{"formula": "Ti₂SnC MAX phase", "sg": "#194", "xc": "LDA", "formation enthalpy [eV/atom]": -0.83}
{"formula": "C15 LuFe2", "sg": "Fd-3m", "xc": "MS2", "formation enthalpy [eV/atom]": -0.06}
{"formula": "SbAs", "sg": "#160", "xc": "BLYP", "remark": "it relaxed far from the starting structure", "formation enthalpy [eV/atom]": 0.00}
{"formula": "Cs₂In₂(Te₄O₁₀)(TeO₃)₂", "sg": "#2", "xc": "optB88-vdW", "formation enthalpy [eV/atom]": -1.43}
{"formula": "alpha-GaN", "xc": "r2SCAN-L", "formation enthalpy [eV/atom]": -0.57, "measured": "formation enthalpy -37.7 kcal/mol (N2 equilibrium pressure)"}
{"formula": "rhombohedral Ni₃S₂", "xc": "BEEF-vdW, with its ensemble's spread", "formation enthalpy [eV/atom]": -0.32, "measured": "formation enthalpy -216.3 kJ/mol (heazlewoodite, 298.15 K)"}
{"formula": "Ba₄Ag₃Ge₂₀", "sg": "#223", "xc": "LDA", "formation enthalpy [eV/atom]": -0.31}
{"formula": "Yb₂Ni₁₂P₇", "sg": "#174", "xc": "r2SCANh", "formation enthalpy [eV/atom]": -0.77}
{"formula": "3R-ZrCl2", "sg": "R3m", "xc": "vdW-DF3-opt2", "formation enthalpy [eV/atom]": -1.92, "measured": "ZrCl2 (phase not stated): formation enthalpy -120 kcal/mol, or -1.73 eV/atom (single crystal, 298.15 K)"}
{"formula": "C15 ScIr₂", "sg": "#227", "xc": "B3LYP", "formation enthalpy [eV/atom]": -0.93, "measured": "formation enthalpy -198.9 kJ/mol (powder, direct synthesis calorimetry)"}
{"formula": "CsIO₃", "sg": "#160", "xc": "rev-vdW-DF2", "formation enthalpy [eV/atom]": -1.08, "measured": "CsIO3 (phase not stated): formation enthalpy -526.3 kJ/mol, or -1.091 eV/atom (298 K)"}
{"formula": "FeI₂", "sg": "#164", "xc": "HSE06+D3", "remark": "D3 may have made this false", "formation enthalpy [eV/atom]": -0.67, "measured": "formation enthalpy -25 kcal/mol (298 K)"}
{"formula": "AlCl₃", "sg": "#12", "xc": "vdW-DF2", "formation enthalpy [eV/atom]": -1.77, "measured": "formation enthalpy -704.3 kJ/mol, or -1.825 eV/atom (298.15 K, evaluated thermochemical table)"}
{"formula": "β-SeCl₄", "xc": "r2SCAN", "formation enthalpy [eV/atom]": -0.45, "measured": "formation enthalpy -192.9 kJ/mol (298 K)"}
{"formula": "rutile CoF₂", "xc": "PET-OMATPES (a learned potential that was trained on r2SCAN), at its own relaxed structure and not DFT's", "formation enthalpy [eV/atom]": -2.25, "measured": "formation enthalpy -692 kJ/mol, or -2.391 eV/atom (single crystal, 298 K)"}
{"formula": "Ba₆SbB₃S₁₂", "sg": "#14", "xc": "r2SCAN+D3", "formation enthalpy [eV/atom]": -1.67}
{"formula": "CeVO4", "sg": "I41/amd", "xc": "r2SCAN+rVV10", "formation enthalpy [eV/atom]": -3.26}
{"formula": "α-Ag₃VO₄", "xc": "rVV10", "formation enthalpy [eV/atom]": -1.25}
{"formula": "Tl4Ta2S11", "sg": "P-1", "xc": "RPBE", "remark": "it relaxed far from the starting structure", "formation enthalpy [eV/atom]": -0.58}
{"formula": "NiAs-type PtPb", "xc": "PBE", "formation enthalpy [eV/atom]": -0.22, "measured": "formation enthalpy -69.39 kJ/mol (high-temperature direct synthesis calorimetry)"}
{"formula": "CeRhAs", "sg": "Pnma", "xc": "r2SCAN", "formation enthalpy [eV/atom]": -1.26}
{"formula": "L21 Co₂FeSi", "xc": "PBE", "formation enthalpy [eV/atom]": -0.35, "measured": "formation enthalpy -154 kJ/mol, or -0.398 eV/atom (powder, 298 K, high-temperature direct synthesis calorimetry)"}
{"formula": "Pb₅S₂I₆", "sg": "#12", "xc": "PBE0", "formation enthalpy [eV/atom]": -0.69}
{"formula": "chalcopyrite CuAlTe₂", "xc": "revTPSS", "formation enthalpy [eV/atom]": -0.24}
{"formula": "cubic LuH₂", "xc": "rVV10", "formation enthalpy [eV/atom]": -0.68, "measured": "formation enthalpy -49.5 kcal/mol (from dissociation pressures)"}
{"formula": "Ag₅IO₆", "sg": "#167", "xc": "HSE06, corrected for spin-orbit coupling", "formation enthalpy [eV/atom]": -0.13}
{"formula": "AsSeI", "sg": "#14", "xc": "rev-vdW-DF2", "formation enthalpy [eV/atom]": -0.17}
{"formula": "A15 Mo3Si", "sg": "Pm-3n", "xc": "rev-vdW-DF2", "formation enthalpy [eV/atom]": -0.30, "measured": "formation enthalpy -122 kJ/mol (molten-electrolyte EMF)"}
{"formula": "Li₃N", "sg": "#191", "xc": "PBEsol", "formation enthalpy [eV/atom]": -0.41, "measured": "formation enthalpy -0.426 eV/atom (298 K)"}
{"formula": "L10 MnPt", "xc": "SCAN", "formation enthalpy [eV/atom]": -0.81}
{"formula": "CoB", "sg": "#62", "case": "structure from r2SCAN relaxation", "xc": "RPA", "remark": "from ferromagnetic hcp Co", "formation enthalpy [eV/atom]": -0.27}
{"formula": "pyrite-type MnS₂", "xc": "RPBE", "formation enthalpy [eV/atom]": -0.33, "measured": "formation enthalpy -223.9 kJ/mol (298 K)"}